{"formula": "CdZn₅Se₆", "sg": "P3m1", "xc": "DFT-LDA", "atomic volume [Å3/atom]": 22.4}
{"formula": "CaMg₁₄W", "sg": "P-6m2", "xc": "r2SCAN meta-GGA", "remark": "doubtful: it includes the strain energy of another functional's geometry", "E_form [eV per atom]": 0.20}
{"formula": "zinc-blende ZnSe", "sg": "F-43m", "case": "+0.5% biaxial strain in the (001) plane", "xc": "Stillinger-Weber (force field)", "strain energy per atom [meV atom⁻¹]": 0.327, "average in-plane stress (σ_xx + σ_yy)/2 (tensile > 0) [GPa]": 0.462}
{"formula": "vacancy-ordered double perovskite Cs₂SnCl₆", "case": "(001)-plane biaxial strain: +1.5%", "xc": "r2SCAN meta-GGA", "strain energy per atom [meV atom⁻¹]": 0.482, "average in-plane stress (σ_xx + σ_yy)/2 (tensile > 0) [GPa]": 0.263}
{"formula": "Ge₂ZrTiO₆", "sg": "P4mm", "xc": "DFT (PBEsol)", "density [g/cc]": 4.852, "average nearest-neighbor distance [angstrom]": 1.950, "unit cell dimension a [angstrom]": 5.433, "unit-cell edge length c [angstrom]": 4.410, "Ge-site bond length averaged over the 8 nearest neighbours [angstrom]": 2.543}
{"formula": "Hf₂ZrNbTe₈", "sg": "P-3m1", "xc": "PBE+D3(BJ)", "density of states within about 0.4 eV of the Fermi energy [states/eV per atom]": 0.420}
{"formula": "GaAlAs2", "sg": "Cm", "case": "+1.6% uniaxial strain along [100], other dimensions held", "xc": "DFT (PBEsol)", "hole conductivity effective mass (directional harmonic mean) [m_0]": 0.144, "strain energy per atom [meV atom⁻¹]": 2.452, "uniaxial stress (tension positive) [GPa]": 2.160}
{"formula": "wurtzite SiGe", "sg": "P63mc", "xc": "r2SCAN meta-GGA", "atomic volume [Å3/atom]": 21.4}
{"formula": "Hf3TiO8", "sg": "Pmm2", "xc": "DFT (PBEsol)", "atomic volume [Å3/atom]": 10.6}
{"formula": "TaGe₂", "sg": "I4/mmm", "xc": "DFT (PBE)", "E_form [eV per atom]": -0.19}
{"formula": "SnHfO₄", "sg": "Cmmm", "case": "at the lattice parameters of SnGeO₄", "xc": "DFT (PBEsol)", "ε(0)": 16.4}
{"formula": "hexagonal close-packed Ru", "xc": "r2SCAN meta-GGA", "atomic volume [Å3/atom]": 13.5, "observed": "volume 13.57 Å³/atom (diffraction)"}
{"formula": "Cs₂PbGeI₆", "sg": "P4/mmm", "case": "under 1.5 GPa", "xc": "DFT (PBE)", "ΔV/V [%]": -7.529}
{"formula": "beta-quartz GeO₂", "xc": "r2SCAN meta-GGA", "atomic volume [Å3/atom]": 16.4, "observed": "GeO2 (P42/mnm): volume 9.20 Å³/atom (diffraction)"}
{"formula": "CdZnS2", "sg": "R3m", "xc": "MACE-MPA-0 (machine-learned potential)", "wavenumber of the lowest-lying optical phonon at the Brillouin zone centre (negative if imaginary) [cm^-1]": 55.53}
{"formula": "In₃PAs₂", "sg": "C2", "case": "56% unlike-species pairs, C2 ordering", "xc": "DFT-LDA", "remark": "doubtful: the cell may not be fully relaxed", "atomic volume [Å3/atom]": 26.6}
{"formula": "MoRu₂IrO₈", "sg": "Cmm2", "xc": "PET-OMat-S (machine-learned potential)", "remark": "without LO-TO splitting", "highest optical phonon frequency at Γ [cm^-1]": 666}
{"formula": "Ba₂AlSbO₆", "sg": "P4/mmm", "xc": "DFT (PBEsol)", "atomic volume [Å3/atom]": 12.7}
{"formula": "LiAgCuTe₂", "sg": "C2/m", "xc": "PBE+D2", "density of states within about 0.2 eV of the Fermi energy [states/eV per atom]": 0.362}
{"formula": "ZnGeO₂", "sg": "P4/nmm", "xc": "rev-vdW-DF2", "electron effective mass [m_0]": 0.50}
{"formula": "BaTaO₃", "sg": "Pm-3m", "xc": "DFT (PBEsol)", "density of states within about 0.2 eV of the Fermi energy [states/eV per atom]": 0.226, "G_Hill [GPa]": 103.5, "polycrystalline Young's modulus (Hill) [GPa]": 263.5, "c11 [GPa]": 376.0, "c12 [GPa]": 103.1, "c44 [GPa]": 85.85}
{"formula": "ordered MoSe₀.₅Te₁.₅", "case": "2D form", "xc": "r2SCAN meta-GGA", "theoretical minimum vertical band gap [eV]": 1.327}
{"formula": "MgGeO₂", "sg": "C2/m", "case": "under 5 GPa", "xc": "DFT-LDA", "theoretical minimum vertical band gap [eV]": 2.650}
{"formula": "Mn2Fe2PdNi3", "sg": "P4mm", "case": "-1.5% uniaxial strain along [001]", "xc": "PET-OMat-S (machine-learned potential)", "strain energy per atom [meV atom⁻¹]": 0.659, "uniaxial stress (tension positive) [GPa]": -1.140}